We ran DFT-HSE06 on LuCuSe2 (space group P2/m, No. 10) and found that its calculated band gap is 1.68 eV.
We ran DFT-PBEsol on Zr4RhCu (space group I422, No. 97) and found that its density is 7.87 g/cm³ and its states at Fermi level is 1.19 per eV per atom.
We ran DFT-r2SCAN on BaGa2Se2S2 (space group Cccm) and found that its formation energy is -1.33 eV per atom.
We ran DFT-HSE06 on K4ZnP2 (space group R-3m, No. 166) and found that its calculated least direct gap is 1.70 eV.
We ran r2SCAN+rVV10 on K2O2 (space group Cmce, No. 64) and found that its formation energy is -1.23 eV per atom. As measured, it has a formation enthalpy of -495.8 kJ/mol (298 K).
We ran DFT-r2SCAN on hcp Al (space group P63/mmc) and found that its density is 2.78 g/cm³, its energy above competing phases is 37 meV/atom and its states at Fermi level is 0.39 per eV per atom. Experimentally, Al (phase not stated) has a density of 2.7 g/cm³ (293 K, cubic).
We ran r2SCAN+U on NaMoF6 (space group C2/m) and found that its volume is 16.6 Å³ per atom. In the lab, NaMoF6 (Fm-3m) shows a volume of 17.19 Å³/atom (diffraction).
When NbTeCl (space group R3m, No. 160) is calculated with r2SCAN+rVV10, the volume is 23.7 Å³ per atom.
When ScZr3Ni2 (space group Cmmm, No. 65) is calculated with DFT-r2SCAN (remark: the magnetic order is undecided), the largest atomic moment is 0.07 μB, the magnetisation is 0.03 T, the size of the spin polarisation at Fermi level is 5 % and the lead of parallel spins over the best other order is 2 meV per magnetic atom.
We ran DFT-PBEsol on CaPd3Be2 (space group P6/mmm, No. 191) and found that its formation energy is -0.64 eV per atom.
When ThGa2 (space group P6/mmm, No. 191) is calculated with DFT-r2SCAN, the density is 9.27 g/cm³, the cohesive energy is 4.61 eV/atom and the states at Fermi level is 0.186 per eV per atom.
When KBF4 (space group I-42m, No. 121) is calculated with r2SCAN+rVV10, the bulk modulus is 23 GPa, the shear modulus is 6 GPa and the Young's modulus is 17 GPa.
We ran r2SCANh on K2HfAs2O6 (space group R-3m, No. 166) and found that its volume is 15.5 Å³ per atom.
We ran r2SCAN+rVV10 on Li4H3 (space group P-3m1, No. 164) and found that its density is 0.76 g/cm³, its energy above competing phases is 59 meV/atom, its cohesive energy is 2.28 eV/atom and its states at Fermi level is 0.06 per eV per atom.
When LiBaBiTe (space group P4/nmm, No. 129) is calculated with r2SCAN+rVV10, the width of the clear window above the lowest plasmon is 0.00 eV, the width of the hyperbolic range of photon energy is 1.60 eV, the chroma C* is 23, the lightness L* is 50, the redness a* is 22 and the yellowness b* is -8.
When K2MgTiO4 (space group P2/m, No. 10) is calculated with DFT-HSE06, the calculated band gap is 4.11 eV.
We ran r2SCAN+rVV10 on Cs3CdIn8 (space group I-4m2, No. 119) and found that its net magnetic moment is 0.00 μB per atom.
We ran r2SCAN+rVV10 on SrAl2S4 (space group I422, No. 97) and found that its density is 2.76 g/cm³, its energy above competing phases is 28 meV/atom and its cohesive energy is 4.78 eV/atom.
When the YSnP2 (0001) surface (space group R-3m, No. 166) is calculated with DFT-r2SCAN, the surface energy is 0.32 J/m².
We ran DFT-r2SCAN on Li4TiB4 (space group P-3m1, No. 164) and found that its formation energy is -0.47 eV per atom.
We ran r2SCAN+rVV10 with independent particles and HSE06's gap on Cs2PtCl4F (space group P4/mmm, No. 123) and found that its electronic permittivity by independent particles is 3.23, its limiting solar efficiency of a film 500 nm thick is 5.2 % and its absorption coefficient at 589 nm is 0.00 per μm.
When AgOCN (space group P2_1/m, No. 11) is calculated with r2SCAN+rVV10, the formation energy is -0.29 eV per atom. When AgOCN (P21/m) is measured, the formation enthalpy is -21.2 kcal/mol (cyanate, single crystal).
When Zr2Be2P3 (space group R-3m, No. 166) is calculated with DFT-r2SCAN, the density is 4.46 g/cm³, the energy above competing phases is 87 meV/atom, the cohesive energy is 5.09 eV/atom and the states at Fermi level is 0.29 per eV per atom.
We ran HSE06+D3 on Bi3TeI7 (space group P3m1) and found that its formation energy is -0.44 eV per atom.
We ran DFT-PBEsol on Hg2SnF6 (space group P-1, No. 2) and found that its volume is 16.8 Å³ per atom.
We ran r2SCAN+rVV10 on CsSnCl3 (space group R3c, No. 161) and found that its formation energy is -1.71 eV per atom.
When Zr2RhIrBi2 (space group P-4m2) is calculated with DFT-HSE06, the calculated band gap is 1.38 eV.
We ran DFT-r2SCAN on Ag3SI (space group R3, No. 146) and found that its electronic permittivity by r2SCAN is 7.56.
When BaMgSi (space group Pnma, No. 62) is calculated with DFT-r2SCAN, the electronic permittivity by r2SCAN is 20.54.
We ran at 800 nm, r2SCAN carried to HSE06's gap by Miller's rule on SnI2O6F2 (space group P2_1, No. 4) and found that its largest d for like polarisations at 800 nm is 1.41 pm/V, its powder-averaged d at 800 nm is 0.63 pm/V, its phase-matched d²/n³ at 800 nm is 0.01 pm²/V² and its largest phase-matched effective d at 800 nm is 0.24 pm/V.
We ran r2SCAN+D3 on BaRhN (space group P4/mmm, No. 123) and found that its net magnetic moment is 0.00 μB per atom.
When SrLa2Ta2N6 (space group I4/mmm, No. 139) is calculated with DFT-r2SCAN (remark: without LO-TO splitting), the highest zone-center phonon frequency is 791 cm⁻¹.